Simulation summary

formula, symmetry, case, theory, remark, result, experiment
TiSSe, -, "sheet, -2.4% biaxial strain in its plane", DFT (LDA), doubtful, electron work function 5.6 eV, -
4H-stannic sulfide, -, -0.8% biaxial strain in the (0001) plane, CHGNet 0.3.0+D3(BJ) (machine-learned potential), -, mean atomic volume 22 A^3/atom, -
Hf2ZrNbO8, Pmm2, -, DFT-PBEsol, -, a-axis length 3.556 Å; b 3.556 Å; lattice constant c 10.19 Å; mass per unit volume 8.622 g/cm3; average nearest-neighbor distance 2.057 Å; shortest bond length from Zr to its first coordination sphere 2.070 Å, -
MnFeGa, #194, -, MACE-MPA-0 (machine-learned potential), without LO-TO splitting, highest optical phonon frequency at Γ 267 cm^-1, -
SrMgHfZrO6, #25, -, DFT-PBEsol, doubtful, harmonic average of the effective mass of holes over crystal directions 1.843 m0, -
germanium(II) selenide (GeSe), -, "free-standing 2D crystal, +0.75% biaxial strain in its plane", DFT-PBE, -, softest optical mode frequency at q = 0 (negative if unstable) 73.63 cm^-1, -
Sc4InN5, #12, -, DFT-PBE, -, transverse sound velocity v_t of the polycrystalline aggregate 5.038 km s⁻¹; Debye temperature from elastic wave velocities 729.1 K, -
Zn2SSe, Cm, -, SevenNet-0 (machine-learned potential), -, mean atomic volume 22 A^3/atom, -
L10 VIr, #123, +0.75% biaxial strain in the (001) plane, DFT-PBEsol, -, a-axis length 2.741 Å; lattice constant c 3.619 Å; mass per unit volume 14.85 g/cm3; average nearest-neighbor distance 2.652 Å; shortest bond length from V to its first coordination sphere 2.652 Å; distance from vanadium to the furthest atom in its first coordination sphere 2.741 Å, "unstrained VIr (P4/mmm): a = 2.748, c = 3.651 Å (diffraction)"
YGa2AlN4, #6, -, DFT-r2SCAN, -, calculated bandgap 1.7 eV, -
Sr2OI2, Ibam, "+1% biaxial strain in the (100) plane, other dimensions held", DFT-PBE, -, strain-induced change in total energy 1.243 meV atom⁻¹; ⟨σ_∥⟩ (tension positive) 0.636 GPa, -
InN, F-43m, -, PBE+SOC, -, transverse sound velocity v_t of the polycrystalline aggregate 2.710 km s⁻¹; Debye temperature from elastic wave velocities 354.7 K, InN (P63mc): Debye temperature 660 K (298 K)
KGdIr2Se6, #123, -, PET-OMat-S (machine-learned potential), -, mean atomic volume 24 A^3/atom, -
MgGeN2, R-3m, -, DFT-PBE, -, K_0 177 GPa, -
anhydrous magnesium chloride (MgCl2), #136, -2% biaxial strain in the (001) plane, PBE+D3, -, harmonic average of the effective mass of holes over crystal directions 1.458 m0; strain-induced change in total energy 3.822 meV atom⁻¹; ⟨σ_∥⟩ (tension positive) -1.395 GPa, -
MgVAsO6, #8, -, DFT-PBEsol, -, mean atomic volume 12 A^3/atom, -
TiIrSi2, #11, -, DFT-PBEsol, -, shortest bond length from Ti to its first coordination sphere 2.430 Å; distance from titanium to the furthest atom in its first coordination sphere 2.655 Å, -
zinc-blende SiGe, -, -, DFT-PBE, -, mean atomic volume 23 A^3/atom, -
WMoS4, -, sheet, DFT (LDA), -, electron affinity (EA) 4.4 eV, -
full-Heusler TaFe2Al, #225, -, DFT-PBEsol, -, mean atomic volume 12 A^3/atom, -
TaNbN2, #156, -, DFT-PBE, -, DOS within ~0.2 eV of E_F 0.252 states/eV per atom; average electron speed at the Fermi level 3.248 10⁵ m/s, -
niobium(III) nitride (NbN), #225, at 3 GPa, DFT-PBEsol, -, mean atomic volume 10 A^3/atom, NbN (Fm-3m) at ambient pressure: volume 10.47 Å³/atom (diffraction)
Li2Al2SiGe3O12, #1, -, HSE06@PBE, -, calculated E_g^dir 5.580 eV, -
CdHgZnSe3, #44, -, DFT-PBEsol, without LO-TO splitting, highest optical phonon frequency at Γ 202 cm^-1, -
MnBi2Te4, #166, -, rev-vdW-DF2, -, E_form -0.2 eV atom⁻¹, -
TaNbAl6, #65, -1.5% biaxial strain in the (010) plane, DFT-PBEsol, -, mean atomic volume 15 A^3/atom, -
WMoCo5Ir, #38, -, SCAN, doubtful: it includes the strain energy of another functional's geometry, E_form 0.0 eV atom⁻¹, -
SnPb2CGe2, #156, -, DFT-PBE, -, mass per unit volume 6.994 g/cm3; average nearest-neighbor distance 2.496 Å; a-axis length 4.233 Å; lattice constant c 10.56 Å; mean bond length between the Pb site and its 4 nearest neighbours 2.654 Å, -
InGa2AlO6, Cm, at 6 GPa, DFT-PBE, -, mean atomic volume 11 A^3/atom, -
Ti2Ru3RhAl2, #123, -2% biaxial strain in the (001) plane, DFT-PBEsol, doubtful, strain-induced change in total energy 16.62 meV atom⁻¹, -
rhenium (Re), #194, +3% uniaxial strain along [0001], DFT-r2SCAN, -, calculated bandgap 0.0 eV, "unstrained Re (phase not stated): band gap 0 eV (a metal, no gap)"
orthorhombic MgSiN2, Pna21, "+2.4% uniaxial strain along [010], other dimensions held", PET-OMat-S (machine-learned potential), -, softest optical mode frequency at q = 0 (negative if unstable) 216.9 cm^-1, -